First-principles data

Compound	Symmetry	Theory	Volume [Å³ per atom]	experimental value
SrW2O7	P-1	DFT (r2SCAN)	14.1	-
Ba2CrMn2P2O2	I4/mmm	DFT (r2SCAN)	18.5	-
NbVSe6	P21/m	r2SCAN+D4	21.2	-
Cu2AsF	Cmcm	r2SCAN+rVV10	13.5	-
double perovskite Ba2CaIrO6	-	hybrid DFT (HSE06)	14.6	volume = 14.63 Å³/atom (298 K, diffraction)
In3C2	P-3m1	DFT (r2SCAN)	17.8	-
CaRuSiSe5	P212121	DFT (r2SCAN)	22.9	-
MgBeS2	Pmn21	r2SCAN+rVV10	16.2	-
VB2O4	C2/c	r2SCAN+U	8.0	-
Hf5C2	Cm	DFT (r2SCAN)	17.1	-
HfMo2Mn	P3m1	DFT (r2SCAN)	16.9	-
AuAl2TiS5	P21/m	r2SCAN+rVV10	18.9	-
GdIrO3	Pnma	DFT (r2SCAN)	11.7	-
Ca2SiO4	P-42m	DFT (r2SCAN)	15.9	Ca2SiO4 (P21/c): volume = 12.24 Å³/atom (diffraction)
In13P11S3	Cc	r2SCAN+rVV10	25.9	-
Rh2Pd3Bi4	Cmcm	r2SCAN+rVV10	20.4	-